Simulation summary

Task: estimate the r2SCANh result for Al₂₃Ge₂N₃₆Y₁₁ (P1).
Answer: formation enthalpy -1.55 eV per atom

Q: What does r2SCAN give for GaPt₅Ti (P4/mmm)?
A: The formation enthalpy is -0.80 eV per atom.

Task: estimate the r2SCAN+rVV10 result for Br₂Rb₂Sb₁₁Se₄V₄₀ (Imm2).
Answer: formation enthalpy -0.43 eV per atom

Task: estimate the r2SCAN+rVV10 result for AsLaSrTe (R3m).
Answer: formation enthalpy -1.86 eV per atom

Q: What does r2SCAN+rVV10 give for Br₃FHg₂ (C2/m)?
A: The formation enthalpy is -0.79 eV per atom.

Q: What does r2SCANh give for IrO₄₀SbSn₁₄Ti₄ (P1̄)?
A: The formation enthalpy is -2.07 eV per atom.

Q: What does r2SCAN give for hafnium molybdate (P2₁3)?
A: The formation enthalpy is -2.55 eV per atom.

Q: What does r2SCAN+U give for Mo3O4 (I41/amd)?
A: The formation enthalpy is -1.62 eV per atom.

Task: estimate the r2SCAN+rVV10 result for CsCu2TaS4 (Ama2).
Answer: formation enthalpy -1.04 eV per atom

Q: What does r2SCAN give for O₁₆SbSc₃Ti₅ (C2/m) (non-spin-polarized)?
A: The formation enthalpy is -3.25 eV per atom.

Task: estimate the r2SCAN result for Ba₂₁F₁₂OS₈Se₆ (P31m).
Answer: formation enthalpy -3.06 eV per atom

Q: What does r2SCAN+rVV10 give for BiRu₃Sb₅ (Pc)?
A: The formation enthalpy is -0.23 eV per atom.

Q: What does r2SCAN+rVV10 give for palladium dioxide (Pnnm)?
A: The formation enthalpy is -0.48 eV per atom.

Q: What does r2SCAN give for CuPdO2 (Pmmm)?
A: The formation enthalpy is -0.68 eV per atom.

Task: estimate the r2SCAN result for Sc3Mg6ReAu8Sn9 (Imm2).
Answer: formation enthalpy -0.48 eV per atom

Task: estimate the r2SCAN+rVV10 result for AsNiZn (F4̄3m).
Answer: formation enthalpy -0.26 eV per atom

Task: estimate the r2SCAN+rVV10 result for Na4TeO5 (P-1).
Answer: formation enthalpy -1.75 eV per atom

Q: What does r2SCAN give for chromium monosilicide (P4/nmm)?
A: The formation enthalpy is -0.14 eV per atom.
Experiment gives CrSi (P213) a formation enthalpy of -15 kcal/mol (298 K).

Q: What does r2SCAN give for AlGaO₃ (P2₁/m)?
A: The formation enthalpy is -2.68 eV per atom.

Q: What does r2SCAN+rVV10 give for SSe₃ (C2)?
A: The formation enthalpy is 0.02 eV per atom.

Task: estimate the PBEsol result for Ga₄Na₂RhRu (P4/mmm).
Answer: formation enthalpy -0.24 eV per atom

Task: estimate the r2SCAN result for HfSi2N4 (Pnma).
Answer: formation enthalpy -1.21 eV per atom

Task: estimate the r2SCAN result for Ba₄In₃O₁₂Tc (Im3̄m).
Answer: formation enthalpy -2.32 eV per atom

Task: estimate the r2SCAN result for Ba₄BiCaGa₂ (I4/mcm).
Answer: formation enthalpy -0.63 eV per atom

Task: estimate the r2SCAN result for Ag₄AsHg₄O₁₆V₃ (Pm).
Answer: formation enthalpy -1.29 eV per atom

Q: What does r2SCAN give for O₆Pb₂TcZr (P2₁/c)?
A: The formation enthalpy is -2.10 eV per atom.

Task: estimate the r2SCAN result for HfNi₂Si₂ (I4/mmm).
Answer: formation enthalpy -0.77 eV per atom

Task: estimate the r2SCAN result for AlNi₇P (Pmmm).
Answer: formation enthalpy -0.36 eV per atom

Q: What does r2SCAN+U give for Bi₂Mg₈O₁₁ (C2)?
A: The formation enthalpy is -2.62 eV per atom.

Task: estimate the r2SCAN+U result for potassium ferrite (C2/c).
Answer: formation enthalpy -1.63 eV per atom
In the lab, KFeO2 (Pbca) shows a formation enthalpy of -691 kJ/mol (298 K, thermochemical tables).

Task: estimate the r2SCAN result for LaNaO₄V (P4/nmm).
Answer: formation enthalpy -2.95 eV per atom

Q: What does r2SCAN give for Ni₁₈Pd₃Ta₇ (P2₁/m)?
A: The formation enthalpy is -0.33 eV per atom.